Simulation summary

zinc-blende SiGe | LDA | average volume per atom 21 Å³ per atom
alpha-quartz GeO2 (space group P3221) | PBE | average volume per atom 14 Å³ per atom; vs measured: volume = 13.53 Å³/atom (diffraction)
NaNCO (space group Cm) | optB88-vdW | average volume per atom 14 Å³ per atom
trigonal TiK2F6 (space group P-3m1) | AM05 | average volume per atom 15 Å³ per atom; vs measured: volume = 14.63 Å³/atom (diffraction)
monoclinic MnLi2O2F (space group Cc) | PBEsol | average volume per atom 9 Å³ per atom
trigonal HfGeTi2O8 (space group P3) | SevenNet-l3i5 (machine-learned potential) | average volume per atom 25 Å³ per atom
rhombohedral Zr3TeS2 (space group R32) | PET-MAD-S 1.6 (machine-learned potential) | average volume per atom 20 Å³ per atom
hexagonal TaCsTe3 (space group P6_3/mmc) | PET-OMat-S (machine-learned potential) | average volume per atom 39 Å³ per atom
orthorhombic SiWO4 (space group Cmmm) | r²SCAN | average volume per atom 9 Å³ per atom
zinc-blende AlAs (space group F-43m) | PBEsol | average volume per atom 23 Å³ per atom; vs measured: volume = 22.67 Å³/atom (diffraction)
monoclinic W6Nb (space group C2/m) | PBE | average volume per atom 16 Å³ per atom
monoclinic SnHfScKO6 (space group Pm) | PBE | average volume per atom 14 Å³ per atom